C8H18N2O4 [C2/m] (at 2 GPa) was studied in HSE06+D3(BJ), where its calculated minimum vertical band gap equals 6.826 eV.
C₁₀H₁₀Br₂N₂Pd [No. 12] was studied in revM06, where its calculated minimum vertical band gap equals 5.555 eV.
HNbSSe [No. 160] (-4.5% [112̄0] uniaxial strain, lateral dimensions fixed) was studied in DD-r2SCANH, where its calculated minimum vertical band gap equals 2.974 eV.
Within DFT (r2SCAN), Fr2HfH6 [P-3m1] is found to have a calculated minimum vertical band gap of 2.493 eV.
Ga4AlP5 [R3m] (+2.4% biaxial strain in the (0001) plane, other dimensions held) was studied in DFT (LDA), where its calculated minimum vertical band gap equals 1.139 eV.
Within B3PW91, C₆F₈O₄ [No. 2] (-3% [100] uniaxial strain) is found to have a calculated minimum vertical band gap of 4.926 eV.
Within DFT (LDA), O₈SrTiV₂ [No. 164] (initial space group P3̄m1) is found to have a calculated minimum vertical band gap of 2.260 eV.
BaO₉Sr₂Ti₃ [No. 123] was studied in vdW-DF-cx, where its calculated minimum vertical band gap equals 2.075 eV.
Within OFR2, NaTaF6 [R-3m] is found to have a calculated minimum vertical band gap of 6.382 eV.
CsAgAu2Se2 [C2/m] (-1.6% biaxial strain in the (001) plane) was studied in DFT (PBEsol), where its calculated minimum vertical band gap equals 1.739 eV.
Within HSE06+D3, C₄H₁₀N₄S₂ [No. 2] (P = 4 GPa) is found to have a calculated minimum vertical band gap of 4.578 eV.
C4H20Cl6Ir2O6 [P-1] (-1.6% biaxial strain in the (001) plane) was studied in r2SCANh, where its calculated minimum vertical band gap equals 3.432 eV.
Cs3SO4F [I4/mcm] was studied in DFT (r2SCAN), where its calculated minimum vertical band gap equals 6.029 eV.
Within DFT (r2SCAN), CaGaSbS [R3m] is found to have a calculated minimum vertical band gap of 0.990 eV.
Within HISS, ordered In₀.₅Ga₀.₅N [No. 164] is found to have a calculated minimum vertical band gap of 2.546 eV and a hole effective mass (harmonic mean over directions) of 0.584 m_0. Experimentally, In0.5Ga0.5N (alloy, wurtzite, P63mc) has a band gap of 1.75 eV (film, 295 K, optical absorption).
Within GW (G0W0@PBE), high quartz (silica) (+2.4% [0001] uniaxial strain, lateral dimensions fixed) is found to have a calculated minimum vertical band gap of 8.786 eV. In the lab, unstrained SiO2 (P42/mnm) shows an optical gap of 8.75 eV (single crystal, 290 K, optical absorption threshold).
Within DD-PBE0, Cl₄GaHg [No. 2] (-1.2% [100] uniaxial strain) is found to have a calculated minimum vertical band gap of 5.237 eV.
O₃PbRu [No. 11] (P = 6 GPa) was studied in HSE06+D3, where its calculated minimum vertical band gap equals 1.057 eV and its hole effective mass (harmonic mean over directions) equals 0.569 m_0.
Within hybrid DFT (HSE06), Cs₆OSe₂ [No. 164] (at the lattice parameters of Rb₆OSe₂) is found to have a calculated minimum vertical band gap of 3.524 eV and a hole effective mass (harmonic mean over directions) of 1.040 m_0.
H₄LiLu [No. 88] was studied in hybrid DFT (HSE06), where its calculated minimum vertical band gap equals 3.996 eV, its hole effective mass (harmonic mean over directions) equals 0.807 m_0 and its median photon energy hν for optical transitions equals 7.779 eV.
Within hybrid DFT (HSE06), SrTaNO2 [Pmc21] is found to have a calculated minimum vertical band gap of 2.315 eV and a median photon energy hν for optical transitions of 8.092 eV. Experiment gives SrTaNO2 (I4/mcm) a band gap of 2.1 eV.
CsCuF₆ [No. 148] ((101̄0) plane strained biaxially by +1.5%) was studied in PBEsol+SOC, where its calculated minimum vertical band gap equals 0.959 eV.
Pb3O4 [Pbam] was studied in HSE12s, where its calculated minimum vertical band gap equals 2.728 eV and its hole effective mass (harmonic mean over directions) equals 0.648 m_0.
Within HISS, C₄H₆P₁₀ [No. 14] is found to have a calculated minimum vertical band gap of 0.790 eV.
Within HSE06+D3(BJ), tin monoxide (SnO) [No. 31] ((100) plane strained biaxially by -0.5%) is found to have a calculated minimum vertical band gap of 2.531 eV. In the lab, unstrained SnO (P4/nmm) shows a smallest direct gap of 2.27 eV.
Ca₂InLaS₄ [No. 10] ((001) plane strained biaxially by +2.4%) was studied in hybrid DFT (HSE06), where its calculated minimum vertical band gap equals 1.257 eV.
Within hybrid DFT (HSE06), GaInSe₃TeZn [No. 1] (-1.2% [100] uniaxial strain) is found to have a calculated minimum vertical band gap of 1.949 eV, a hole effective mass (harmonic mean over directions) of 0.333 m_0, an E_strain of 0.465 meV per atom and an applied uniaxial stress (σ > 0 for tension) of -0.396 GPa.
Within HLE17, SnZn3S2Se2 [Cmm2] is found to have a calculated minimum vertical band gap of 2.265 eV.
Within hybrid DFT (HSE06), Bi₂O₆Ra [No. 162] (at the lattice parameters of RaSb₂O₆) is found to have a calculated minimum vertical band gap of 3.538 eV and a hole effective mass (harmonic mean over directions) of 1.984 m_0.
Cu2MgCl4 [Aem2] (at 1.5 GPa) was studied in hybrid DFT (HSE06), where its calculated minimum vertical band gap equals 2.995 eV.
Within hybrid DFT (HSE06), As₄Se₇Sn [No. 164] (+1.2% [112̄0] uniaxial strain) is found to have a calculated minimum vertical band gap of 0.578 eV.
Cl₂FLa [No. 160] (+1.5% [11̄00] uniaxial strain) was studied in HSE06+D3 (remark: doubtful: two programs disagree under rev-vdW-DF2), where its calculated minimum vertical band gap equals 6.191 eV.